Calculated properties

When CrN2 in P63/mmc is calculated with r2SCAN meta-GGA, the bulk modulus B is 345 GPa. As measured, it has a bulk modulus of 286 GPa (in situ high-pressure X-ray diffraction).

When Pd6MgTe2 in P-62m is calculated with r2SCAN meta-GGA, the bulk modulus B is 120 GPa.

When GdTa7O19 in P-6c2 is calculated with r2SCAN meta-GGA, the bulk modulus B is 202 GPa.

When NiHfSc in Pnma is calculated with r2SCAN meta-GGA, the bulk modulus B is 108 GPa.

When FeV11B8 in P2/m is calculated with r2SCAN meta-GGA, the bulk modulus B is 265 GPa.

When ZrNiAl-type SnPdYb is calculated with r2SCAN meta-GGA, the bulk modulus B is 86 GPa.

We ran r2SCAN meta-GGA on Al2AuCo in P4/mmm and found that its bulk modulus B is 161 GPa.

When ScZr3C2S2 in P3m1 is calculated with r2SCAN meta-GGA, the bulk modulus B is 162 GPa.

When Ga2Rh5Si in Pbam is calculated with r2SCAN meta-GGA, the bulk modulus B is 226 GPa.

We ran r2SCAN meta-GGA on Ga2Ni7La3 in R-3m and found that its bulk modulus B is 112 GPa.

When Zn15Nd2Ge2 in R-3m is calculated with r2SCAN meta-GGA, the bulk modulus B is 88 GPa.

We ran r2SCAN meta-GGA on Nb2ZrC3 in Immm and found that its bulk modulus B is 284 GPa.